{"compound": "MgHfTiO5", "space_group": "C2/m, #12", "method": "PBE", "calculated largest eigenvalue gap in the neighborhood of the Fermi level [eV]": 3.043, "calculated occupied-unoccupied gap [eV]": 3.043}
{"compound": "HAlO2", "space_group": "Pa-3", "system": "P substituting for O, 1 in 16", "method": "PBE", "remark": "doubtful: it includes the strain energy of another functional's geometry", "substitution energy E_sub [eV]": 8.10}
{"compound": "RuAs4", "space_group": "P21/c", "system": "(010) surface, 10.2 Å film", "method": "r²SCAN", "CBM depth below vacuum [eV]": 4.72}
{"compound": "CdInGaO4", "space_group": "Imma, #74", "system": "neutral vacancy on the In sublattice, 28 atoms per supercell", "method": "PBE+D3(BJ)", "M_tot per cell [μB]": 3, "largest single-site spin moment (m_max) [μB]": 0.451}
{"compound": "HfSnSe4", "space_group": "P2/m, #10", "method": "LDA", "DOS near E_F (about ±0.2 eV) [states/eV per atom]": 0.284}
{"compound": "PdPtSTe", "space_group": "R3m, #160", "system": "two-dimensional structure, thickness 1 layer", "method": "r2SCAN+D3(BJ)", "remark": "doubtful", "workfunction [eV]": 5.77}
{"compound": "PtNiSi2", "system": "(010) film, about 11 Å thick (on the ordered crystal's own axes), with Ge for the outermost Si", "method": "vdW-DF-cx", "workfunction [eV]": 4.66}
{"compound": "CuZn2As2O8", "space_group": "P-1", "system": "(001) surface, 18.8 Å film", "method": "PBEsol", "VBM depth below vacuum [eV]": 7.08}
{"compound": "cubic Ca3NAs", "method": "WC", "shear modulus (VRH average) [GPa]": 56.94, "Young's modulus (Voigt–Reuss–Hill average) [GPa]": 132.3, "C11 [GPa]": 153.0, "C12 [GPa]": 21.23, "C44 [GPa]": 51.63}
{"compound": "RhTaO4 (110) surface", "space_group": "I4_1md, #109", "system": "thickness t = 4.7 Å", "method": "r²SCAN", "mean nearest-neighbour (NN) spacing [Å]": 1.912, "separation of the film's two opposite outermost atomic planes [Å]": 4.336, "closest atom–atom distance [Å]": 1.825}
{"compound": "CaSnO3", "space_group": "R-3, #148", "method": "AM05", "calculated bandgap energy [eV]": 3.09, "experimental value": "band gap 4.4 eV (powder, optical absorption)"}
{"compound": "Ba2Hf7O16", "space_group": "R-3, #148", "system": "neutral vacancy on the O sublattice (site 1 of 4), 25 atoms per supercell", "method": "optB88-vdW", "calculated largest eigenvalue gap in the neighborhood of the Fermi level [eV]": 2.264, "calculated occupied-unoccupied gap [eV]": 1.107}
{"compound": "CuV2O6 (100) surface", "space_group": "P-1, #2", "system": "thickness t = 10.4 Å", "method": "PBEsol", "γ_surf [J/m²]": 0.42}
{"compound": "AgCuAs2Te2", "space_group": "Pmn21", "system": "Br substituting for Te (next to 3 Ag and 1 As), 1 in 8", "method": "PBE", "DOS near E_F (about ±0.4 eV) [states/eV per atom]": 0.303}
{"compound": "orthorhombic SrSnO3 (100) surface", "space_group": "Pnma, #62", "system": "thickness t = 8.7 Å", "method": "PBEsol", "remark": "doubtful: it includes the strain energy of another functional's geometry", "γ_surf [J/m²]": 1.32}
{"compound": "NbV4Si3", "space_group": "I4/mcm, #140", "method": "r²SCAN", "cell volume per atom [Å^3/atom]": 13.6}
{"compound": "MnFeNi2 (110) surface", "space_group": "P4mm, #99", "system": "thickness t = 3.5 Å", "method": "PBE", "magnetic moment [μ_B/atom]": 2.07}
{"compound": "HfTiCO", "space_group": "R3m", "system": "Sn substituting for Ti, 1 in 7", "method": "PBEsol", "a-axis lattice constant [Å]": 3.174, "c-axis lattice parameter [Å]": 15.49, "average distance from the impurity site to the 6 nearest atoms [Å]": 2.399, "relative change in volume per atom [%]": 3.204}
{"compound": "Te (001) surface", "space_group": "Pm-3m, #221", "system": "thickness t = 6.4 Å", "method": "LDA", "remark": "doubtful: it includes the strain energy of another functional's geometry", "γ_surf [J/m²]": 0.40}
{"compound": "RhCuF8 (100) surface", "space_group": "Imm2, #44", "system": "thickness t = 6.2 Å", "method": "LDA", "mean nearest-neighbour (NN) spacing [Å]": 1.788, "separation of the film's two opposite outermost atomic planes [Å]": 5.693, "closest atom–atom distance [Å]": 1.709}
{"compound": "Hf5ZrN6", "space_group": "C2/m, #12", "method": "rev-vdW-DF2", "DOS near E_F (about ±0.4 eV) [states/eV per atom]": 0.300}
{"compound": "alpha-GeTe", "method": "PET-OMat-S (machine-learned potential)", "cell volume per atom [Å^3/atom]": 28.3, "experimental value": "GeTe (Fm-3m): volume 26.81 Å³/atom (diffraction)"}
{"compound": "Mg2ZnO3", "space_group": "P21/m", "system": "(100) surface, 15.3 Å film", "method": "PBEsol+D3(BJ)", "workfunction [eV]": 5.34}
{"compound": "Cu3Au-type ZrIr3 (111) surface", "system": "thickness t = 6.9 Å", "method": "BLYP", "DOS near E_F (about ±0.2 eV) [states/eV per atom]": 1.191}